Calculated properties

GFN1-xTB (tight binding) predicts that NbWS4 (Cm) (-1.5% uniaxial deformation along [010]) has a calculated band gap E_g of 0.00 eV.

PBE predicts that K3MoF6 (Fm-3m) (at 15 GPa) has a calculated band gap E_g of 1.82 eV.

PBE0@PBE predicts that ZnSe (P3m1) has a calculated band gap E_g of 3.03 eV. When ZnSe (sphalerite, F-43m) is measured, the band gap is 2.58 eV (at Γ).

PBE gives In2Ga8As5Sb5 (Cm) ((001) biaxial strain, ε = +1%) (remark: doubtful: the gap is so narrow that the bands may be crossed or inverted) a calculated band gap E_g of 0.04 eV.

HSE06@PBE predicts that hexagonal LaCl3 (P63/m) ((0001) biaxial strain, ε = -2.4%) has a calculated band gap E_g of 6.82 eV. Experimentally, unstrained LaCl3 (P63/m) has an optical gap of 6.53 eV (10 K, luminescence excitation spectrum).

PBEsol gives Cd2YCP (P4mm) a calculated band gap E_g of 0.00 eV.

r²SCAN0 gives PbGeSiO6 (P2) (at the lattice parameters of SnGeSiO6) a calculated band gap E_g of 4.10 eV.

GLLB-SC gives BaCaF2Cl2 (R-3m) (P = 2 GPa) a calculated band gap E_g of 7.43 eV.

RPBE predicts that α-NiS (starting from the P63/mmc structure) has a calculated band gap E_g of 0.00 eV. In experiments on it, the band gap is 0.15 eV (hexagonal NiAs-type, low-temperature phase, single crystal, optical reflectivity).

HSE06@PBE predicts that Al2SbBr (Cm) has a calculated band gap E_g of 0.67 eV.

GW (G0W0@PBE) gives GeSi5C6 (P3m1) a calculated band gap E_g of 2.53 eV.

HSEsol gives Rb2PbSnBr6 (P4/m) (P = 4 GPa) a calculated band gap E_g of 0.76 eV.

r2SCAN gives a 2D sheet of W2S3Se (uniaxial strain of +1.5% parallel to the shortest primitive vector, no Poisson relaxation) a calculated band gap E_g of 1.89 eV.

GW (G0W0@PBE) gives cubic SrTiO3 (-4.5% uniaxial deformation along [111]) a calculated band gap E_g of 3.15 eV. Experiment gives unstrained SrTiO3 (cubic perovskite, Pm-3m) a band gap of 3.2 eV.

HSE06 predicts that SnZrO3 (Pm-3m) (at the lattice parameters of PbZrO3) has a calculated band gap E_g of 2.69 eV.

SCAN gives Hf2Nb2TiC5 (I4mm) a calculated band gap E_g of 0.00 eV.

PBEsol gives CuBi (R-3m) (at the lattice parameters of CuIn) a calculated band gap E_g of 0.00 eV. In experiments on unstrained CuBi (phase not stated), the band gap is 0 eV (a metal, no gap).

GW (G0W0@PBE) predicts that HfGeO4 (Cmmm) has a calculated band gap E_g of 3.13 eV.

PBE predicts that YSc2N3 (P-3m1) ((10-10) biaxial strain, ε = +2%) has a calculated band gap E_g of 0.00 eV.

PBE predicts that CrMoN2 (P-3m1) (-2.25% biaxial strain in the (11-20) plane, other dimensions held) (remark: doubtful) has a calculated band gap E_g of 0.00 eV.

HSE06@PBE predicts that GeSi5N8 (I-4) (+2% biaxial strain in the (110) plane, other dimensions held) has a calculated band gap E_g of 4.85 eV.

PBE gives kieserite-type MgH2SeO5 (C2/c) a calculated band gap E_g of 3.70 eV.

PBE predicts that HfZr2TiO8 (P-4m2) has a calculated band gap E_g of 2.34 eV.

PBE gives MoGe2 (Pnma) (+1.2% uniaxial deformation along [100]) a calculated band gap E_g of 0.00 eV. In the lab, unstrained MoGe2 (phase not stated) shows a band gap of 0 eV (metallic, no gap).

PBEsol gives SnTe (Pmmn) (at the lattice parameters of GeTe) a calculated band gap E_g of 0.00 eV. In experiments on unstrained SnTe (rock salt), the band gap is 0.18 eV (300 K, direct).

GFN1-xTB (tight binding) gives BN (P-6m2) ((0001) biaxial strain, ε = -0.8%) a calculated band gap E_g of 4.04 eV. In experiments on unstrained BN (P-6m2), the optical gap is 6.04 eV (deep-UV cryogenic micro-photoluminescence of the exciton).

GW (G0W0@PBE) gives SnSiO4 (Cmmm) a calculated band gap E_g of 4.19 eV.

revPBE gives SnGe2SeTe2 (Imm2) ((001) biaxial strain, ε = +2.4%) (remark: doubtful: the gap is so narrow that the bands may be crossed or inverted) a calculated band gap E_g of 0.05 eV.

PBEsol predicts that Sn2Cd4Se3Te3 (P3m1) has a calculated band gap E_g of 0.33 eV.

HSE06@PBE gives Na2SrGeS4 (I-42m) (-1.5% uniaxial strain along [001]) a calculated band gap E_g of 3.67 eV. When unstrained Na2SrGeS4 (trigonal) is measured, the band gap is 3.8 eV.

HSE06 predicts that YAlInN3 (P3m1) has a calculated band gap E_g of 2.71 eV.

GW (G0W0@PBE) gives hexagonal La2O3 (P-3m1) (-2% biaxial strain in the (0001) plane) (remark: doubtful: the step to a band edge, which was taken from another method's bands, may not hold here) a calculated band gap E_g of 5.33 eV. As measured, unstrained La2O3 (P-3m1) has a band gap of 5.4 eV (single crystal, optical absorption edge).